DFT results

Compound & Space group & Case & Method & Remark & Result & experimental value \\
\hline
(103)-oriented CsPt$_2$P$_2$ surface & I4/mmm & - & r2SCAN+rVV10 & - & γ$_{surf}$ 0.46 J m⁻² & - \\
elpasolite Cs$_2$NaTbCl$_6$ & - & - & DFT-HSE06 & 4f levels left out & computed E$_g$^dir 6.55 eV & - \\
PbFCl-type HoSF & - & - & a learned potential, on slabs that it relaxed and DFT didn't & - & average surface energy of the equilibrium crystal shape from slabs relaxed with a machine-learned potential rather than DFT 0.85 J m⁻²; Wulff area fraction of the main facet family from slabs relaxed with a machine-learning potential but not with DFT 48 %; equilibrium crystal shape (ECS) flatness (slabs relaxed by ML potential, not DFT) 1.22; equilibrium morphology elongation (slabs optimised with an ML potential, not with DFT) 1; Wulff particle sphericity Ψ (surface slabs relaxed by a machine-learning force field, not DFT) 0.91 & - \\
SrSF & I4/mmm & - & DFT-r2SCAN & - & computed E$_g$^dir 2.35 eV & - \\
(111)-oriented CaRu$_3$C surface & Pm$\bar{3}$m & - & DFT-r2SCAN & - & γ$_{surf}$ 1.78 J m⁻² & - \\
LiAlSi$_2$N$_4$ & I$\bar{4}$ & - & DFT-r2SCAN & - & magnetization M 0.00 μB per atom & - \\
Zn$_2$GaSe$_3$Cl & P1 & - & DFT (LDA) & - & magnetization M 0.00 μB per atom & - \\
KW$_4$P$_5$ & P6$_3$/mmc & - & DFT-PBE & - & cell volume per atom 16.6 Å³ per atom & - \\
Rh$_3$CdB & Pm$\bar{3}$m & - & DFT-PBE & - & cell volume per atom 14.2 Å³ per atom & - \\
Ca$_5$Sb$_3$F & P6$_3$/mcm & ion: Ca, by: vacancy, directions: 1 & a learned potential (on structures that it relaxed and DFT didn't) & - & Ca vacancy migration barrier from a machine-learned potential 0.75 eV & - \\
Sb solute in Cu under −1.5 GPa at T = 360 °C & - & - & DFT-PBEsol & positive pressure is hydrostatic tension & solute-vacancy binding energy E$_b$ 0.483 eV; attempt frequency ν$_0$ 3.22 THz & - \\
Si$_2$(CN$_2$)N$_2$ & Aea2 & compare: mixture & DFT-PBEsol & - & V$_{PBEsol}$ 13.36 Å³ per atom; E$_{form}$ at the PBEsol level -0.728 eV/atom & - \\
Pt$_2$SnSb & Pmma & - & DFT-r2SCAN & - & magnetization M 0.00 μB per atom & - \\
Sr$_2$MgBr$_6$ & P2$_1$/c & - & DFT-r2SCAN & - & enthalpy of formation -2.18 eV/atom & - \\
GaP–InP alloy (45% InP) doped with Mg to 10^18.85 cm⁻³, grown at 1000 °C, anion share 0.5 and a hydrogen partial pressure of 10^−1 bar, with a post-growth anneal at 475 °C & - & - & our DFT code (r2SCAN) & - & log10 hole carrier concentration (cm-3) 18.85; log₁₀(compensating charge density/cm⁻³) 14.61; chemical-potential supersaturation -0.246 eV & - \\
half-Heusler TiNiSn & F$\bar{4}$3m & - & r2SCAN+rVV10 & - & cell volume per atom 17.0 Å³ per atom & volume 17.47 Å³/atom (diffraction) \\
Rb2TiCl4F2 & C2/m & - & r2SCAN+rVV10 & - & largest principal effective mass of holes 19.94 mₑ; splitting between the top two valence bands at the VBM 0.41 eV; minimum CB to CB+1 separation ΔE$_{min}$ around the CBM 0.56 eV; smallest separation ΔE$_{min}$ to the next band for near-edge hole states 0.30 eV & - \\
magnesium-doped CuScO$_2$ with a dopant concentration of 10^19.6 cm⁻³, grown at 350 °C and a hydrogen partial pressure of 10^0 bar with anion and copper shares of 1 and 1 respectively & - & - & our DFT code (r2SCAN) & hydrogen from H2 or its compound with the anion, whichever gives it the lower chemical potential & acceptor ionisation energy 0.256 eV & - \\
NaNbF$_6$ & R$\bar{3}$ & - & DFT-r2SCAN & - & electronic part of the relative permittivity at the r²SCAN level 1.89 & - \\
doped Ga$_3$InAsP$_3$ layer (d = 0.92 µm, N = 1·10¹⁵ cm⁻³) & - & - & VASP (mBJ) & - & breakdown voltage V$_B$ 48.8 V; field at which the hole impact ionization coefficient reaches 10⁴ cm⁻¹ 0.515 MV/cm & - \\
4H-SiC crystal grown in hydrogen (10^−1 bar, 2200 °C, anion share 1) with Al incorporated at 10^20.7 cm⁻³ & - & - & our DFT code (r2SCAN) & hydrogen from H2 or its compound with the anion, whichever gives it the lower chemical potential; in holes, at the solubility limit & log₁₀(doping limit/cm⁻³) 20.65 & - \\
SiO2: α-quartz with 1 Al and 1 H added, and 2 O and 1 Si removed, in charge state +2, structure 70ceec & - & - & our DFT code (PBEsol) & - & energy relative to the initial configuration -1.37 eV & - \\
ZrTaS$_4$ & P2/m & - & r2SCAN+rVV10 & - & computed band gap 0.00 eV & - \\
Tb$_5$Ni$_2$In & I4/mcm & - & BEEF-vdW & - & cell volume per atom 25.2 Å³ per atom & - \\